Calculated properties

α-cristobalite SiO2 (P41212), (001) surface, 8.8 Å film; DFT-PBEsol; computed direct band gap 3.706 eV; vs lab value: bulk SiO2 (P42/mnm): optical gap = 8.75 eV (single crystal, 290 K, optical absorption threshold)
TiCoCuAl (P4mm); DFT-PBEsol; ΔE_f -0.37 eV/atom